DFT results

Within optB86b-vdW, Sr2ScTaO6 [P4/mmm] is found to have a theoretical E_gap of 1.37 eV.
Within hybrid DFT (HSE06), AgCr2K2O8Rb [P-3m1] is found to have a theoretical E_gap of 3.61 eV.
Within DFT (PBEsol), PbS [P63mc] (remark: doubtful: the gap is so narrow that the bands may be crossed or inverted) is found to have a theoretical E_gap of 0.09 eV. As measured, PbS (cubic, Fm-3m) has a band gap of 0.41 eV (298 K).
a Ge3Se2SnTe2(010) slab [Cm] (d_slab = 8.2 Å) was studied in DFT (PBEsol), where its theoretical E_gap equals 0.58 eV.
Within HSE06@PBE, a MgS2SeZn2(100) slab [I-4m2] (d_slab = 8.0 Å) is found to have a theoretical E_gap of 3.31 eV.
AlGaInSb3 [Imm2] was studied in HSE06@PBE, where its theoretical E_gap equals 0.89 eV.
Within DFT (PBEsol), a Na2Pt(10-10) slab [P63/mmc] (d_slab = 12.7 Å) is found to have a theoretical E_gap of 0.00 eV.
GaTi [R-3m] was studied in DFT (r2SCAN), where its theoretical E_gap equals 0.00 eV.
Cd2MgSeTe2 [P3m1] was studied in HSE06@PBE, where its theoretical E_gap equals 1.56 eV.
Within DFT (PBEsol), a cubic AsB(110) slab (d_slab = 8.4 Å) is found to have a theoretical E_gap of 0.35 eV. When AsB (cubic, F-43m) is measured, the band gap is 2.1 eV (single crystal, (110) face, approximate, interior of cleaved surface, p-type, possible tip-induced band bending, scanning tunnelling spectroscopy).
Within SCAN, Si4TaTi2W [Pmm2] is found to have a theoretical E_gap of 0.00 eV.
Within hybrid DFT (HSE06), a slab model of the (100) surface of LaOSbZn (~8 Å thick, indexed on the ordered crystal's axes, outermost Sb replaced by Bi) is found to have a theoretical E_gap of 0.87 eV.
Within PBE0@PBE, 3R-MoSe2 is found to have a theoretical E_gap of 1.84 eV. In experiments on MoSe2 (3-layer polytype, R3m), the optical gap is 1.4 eV (nanostructure, 2 layers, 4 K, photoluminescence).
Within DFT (PBE), the (110) surface of LiBO2 [I-42d] (4.5 Å film) is found to have a theoretical E_gap of 5.05 eV. As measured, bulk LiBO2 (P21/c) has an optical gap of 7.56 eV (vacuum-UV transmission cutoff).
a ThCr2Si2-type Ir2LaSi2(100) slab (d_slab = 4.1 Å) was studied in vdW-DF-cx, where its theoretical E_gap equals 0.00 eV. In experiments on bulk Ir2LaSi2 (P4/nmm), the band gap is 0 eV (a metal, no gap).
Within optB88-vdW, a Si4VW(010) slab [Cmmm] (d_slab = 15.6 Å) is found to have a theoretical E_gap of 0.00 eV.
Within hybrid DFT (HSE06), an AuIrSn2Zr2(11-20) slab [R3m] (d_slab = 4.5 Å) (remark: doubtful: the step to a band edge, which was taken from another method's bands, may not hold here) is found to have a theoretical E_gap of 0.54 eV.
Al3As2Sb [I-4m2] was studied in HSE06@PBE, where its theoretical E_gap equals 1.76 eV.
Within LAK, a 4H-CSi(10-10) slab [P63mc] (hydrogen-terminated film, 10.7 Å thick) is found to have a theoretical E_gap of 3.39 eV. In experiments on bulk CSi (4H, P63mc), the band gap is 3.3 eV (approximate).
Within DFT (r2SCAN), an isolated sheet of MoTe4W [Pmmn] (N = 2 layers) is found to have a theoretical E_gap of 1.10 eV.
AgAu2C6N6Rb3 [P-1] was studied in DFT (PBE), where its theoretical E_gap equals 3.23 eV.
ZnCdGeSiO6 [Pc] was studied in DFT (PBEsol), where its theoretical E_gap equals 2.14 eV.
Within DFT (r2SCAN), ScGe2SbS5 [P3m1] is found to have a theoretical E_gap of 0.89 eV.
an AlIn4P5(100) slab [Imm2] (d_slab = 8.3 Å) was studied in PBE+D3, where its theoretical E_gap equals 1.47 eV. In the lab, Al0.2In0.8P (P63mc) shows a band gap of 1.8 eV (nanostructure, 300 K, broad cathodoluminescence peak assigned to the shell).
The (10-10) surface of NiAgCu2 [P-3m1] (4.6 Å film) was studied in DFT (LDA), where its theoretical E_gap equals 0.00 eV.
Within PBE0@PBE, the (110) surface of SiO2 [I-4] (18.8 Å film) is found to have a theoretical E_gap of 6.37 eV. When bulk SiO2 (phase not stated) is measured, the band gap is 9.0 eV (indirect).
The (10-10) surface of h-MgO [P63/mmc] (18.1 Å film) was studied in HSE06@PBE, where its theoretical E_gap equals 4.70 eV. When bulk MgO (Fm-3m) is measured, the band gap is 7.8 eV.
1T-HfS2 [P-3m1] was studied in DFT (PBEsol), where its theoretical E_gap equals 0.83 eV. In experiments on it, the band gap is 1.99 eV (1T, CdI2-type, 300 K, optical absorption).
Within DFT (PBEsol), a slab model of the (110) surface of SZn (ca. 10 Å thick, outermost sulfur exchanged for selenium) is found to have a theoretical E_gap of 2.10 eV.
Within DFT (PBE), a slab model of the (11-20) surface of F4NaY (roughly 8 Å in thickness, a {110} face of the cubic parent, outermost yttrium substituted with scandium) is found to have a theoretical E_gap of 6.54 eV.
Within DFT (PBE), the (100) surface of GaAl4As5 [I-4] (9.0 Å film) is found to have a theoretical E_gap of 0.56 eV.
Within revPBE, an AlAs3GaIn(010) slab [Cm] (d_slab = 8.2 Å) is found to have a theoretical E_gap of 1.21 eV.